Simulation summary

[HSE06] thallium chromium sulfide Tl2Cr3S6 (C2/m): calculated E_gap = 0.0 eV
[HSE06] PtS2 (R-3m): calculated E_gap = 2.1 eV [experimental value: PtS2 (P-3m1): band gap 0.95 eV]
[HSE06] zinc tungsten oxide Zn2WO4 (C2/c): calculated E_gap = 1.9 eV
[HSE06] silver mercury oxide Ag2HgO2 (P43212): calculated E_gap = 1.4 eV
[HSE06] scandium indium neptunium oxide ScIn2NpO8 (Cmmm): calculated E_gap = 2.2 eV
[r2SCAN] intermetallic BaCu3Zn9 (C2/m): calculated E_gap = 0.0 eV
[r2SCAN] intermetallic HfZr4Zn (P4/mmm): calculated E_gap = 0.0 eV
[HSE06] Li4CoPdO6 (C2): calculated E_gap = 2.7 eV
[HSE06] Fr2SiP2 (Ibam): calculated E_gap = 1.8 eV
[r²SCAN+rVV10] Cd2GeS4 (I-42m): calculated E_gap = 2.4 eV
[HSE06] C10H18N2O7 (Pc): calculated E_gap = 6.7 eV
[HSE06] palladium telluride PdTe2 (Pnma): calculated E_gap = 0.0 eV [experimental value: PdTe2 (P-3m1): band gap 0 eV (a metal, no gap)]